DFT results

MgMnAlO4 [Imma] by hybrid DFT (HSE06) → calculated band gap 2.57 eV
Mg2ScSbO6 [R3] by hybrid DFT (HSE06) → calculated band gap 5.81 eV
Rh3Zn2Si [Cmmm] by DFT (r2SCAN) → calculated band gap 0.00 eV
CuAuS [Cmcm] by hybrid DFT (HSE06) → calculated band gap 1.60 eV
Y7V8MoO32 [C2] by r²SCANh → calculated band gap 1.54 eV
InAsSe [Cmcm] by hybrid DFT (HSE06) → calculated band gap 0.00 eV
Ca3Co2V3O12 [C2/c] by r²SCAN+U → calculated band gap 0.68 eV
Pt15Sc16GeO56 [R-3m] by hybrid DFT (HSE06) → calculated band gap 3.60 eV
Ca3SnSe4 [R-3m] by r²SCAN+rVV10 → calculated band gap 1.81 eV
Y3CoO6 [Cmc2_1] by r²SCAN+rVV10 → calculated band gap 0.97 eV
AcBiSe [I4/mmm] by hybrid DFT (HSE06) → calculated band gap 0.00 eV
CuAu-type In0.5Ga0.5As by HSEsol → calculated band gap 0.70 eV; vs experiment: In0.5Ga0.5As (alloy, F-43m): band gap = 0.72 eV (polycrystal, 300 K, direct, n = 5e16 to 2.5e18 cm-3, photoconductivity)
ScTa5C5 [Cm] by DFT (r2SCAN) → calculated band gap 0.00 eV
Ca15CdAl24O52 [R3m] by hybrid DFT (HSE06) → calculated band gap 5.35 eV
Mg2Al2S5 [P-3m1] by r²SCAN+rVV10 → calculated band gap 2.42 eV
Hg24Cd7TiSe32 [Cm] by hybrid DFT (HSE06) → calculated band gap 0.00 eV
CsCuHfSe3 [Cmcm] by an optimally tuned hybrid with spin-orbit coupling → calculated band gap 1.45 eV; vs experiment: band gap = 1.2 eV (powder, diffuse reflectance)
PbSb2O6-type calcium metaantimonate [P-31m] by hybrid DFT (HSE06) → calculated band gap 4.82 eV; vs experiment: band gap = 3.6 eV (layered structure)
Al10Ge2O19 [P1] by DFT (r2SCAN) → calculated band gap 3.15 eV
rock-salt tin monotelluride by DFT (r2SCAN) → calculated band gap 0.15 eV; vs experiment: band gap = 0.2 eV
Y2Si3O3N4 [P-421m] by hybrid DFT (HSE06) → calculated band gap 4.10 eV
Na2Sn2Se3 [P2_1/c] by hybrid DFT (HSE06) → calculated band gap 1.77 eV
Ta2W2O11 [R-3m] by DD-r²SCANH with spin-orbit coupling → calculated band gap 5.23 eV
Zn2GeTe4 [I-4] by r²SCAN+rVV10 → calculated band gap 0.56 eV